Q: What does PBEsol0 give for TiO2 (P3221) (+1.5% biaxial strain in the (0001) plane, other dimensions held)?
A: The calculated minimum direct band gap is 5.689 eV.
In experiments on unstrained TiO2 (anatase, I41/amd), the smallest direct gap is 3.98 eV (experiment quoted from earlier work).

Task: estimate the HSE06@PBE result for ordered GeS₀.₅Se₀.₅ (P2₁/m, monoclinic) (+1.2% biaxial strain in the (001) plane).
Answer: calculated minimum direct band gap 1.705 eV
In experiments on unstrained GeS0.5Se0.5 (alloy, Pnma), the smallest direct gap is 1.38 eV (polarised absorption and photoreflectance).